First-principles data

ZrTaMo₂S₈ [P6̄m2] by r2SCAN+rVV10 => density of states within about 0.4 eV of the Fermi energy 0.285 states/eV per atom
MnSb2O6 [P-31m] by HSE06 => calculated largest eigenvalue gap in the neighborhood of the Fermi level 2.681 eV, calculated HOMO-LUMO energy gap ΔEHL 2.681 eV, max. atomic spin moment ms 4.552 μ_B; vs expt.: MnSb2O6 (P321): band gap = 1.78 eV (nanostructure, photoacoustic spectroscopy), ordered moment = 4.12 μB (for Mn, 6 K, neutron powder diffraction)
WO₃ [Pbcm], N incorporated on the O sublattice (site 1 of 3), 1 in every 24 substituted by HSE06 => calculated largest eigenvalue gap in the neighborhood of the Fermi level 1.676 eV, calculated HOMO-LUMO energy gap ΔEHL 1.676 eV, total spin moment per cell 1 μ_B, max. atomic spin moment ms 0.665 μ_B; vs expt.: undoped WO3 (phase not stated): band gap = 2.8 eV (orthorhombic)
Zr₃TaWC₅ [R3m], vanadium incorporated on the Zr sublattice (site 3 of 3), 1 in every 12 substituted by MACE-MPA-0 (machine-learned potential) (remark: doubtful: the result may have an error that comes from the set-up or the analysis) => substitution energy 1.45 eV